At the a Pourbaix diagram (r²SCAN, with tabulated energies of ions and oxides) level, TiB [Cmcm] (pH: 7) shows a thermodynamic driving force for aqueous decomposition at pH 7 and a potential of 1.23 V of 7.08 eV/atom, an atomic fraction lost to dissolution or gas evolution at pH 7 and 1.23 V (excluding O and H) of 50 % and a PBR based on oxygen-containing solid products (pH 7, 1.23 V) of 1.5.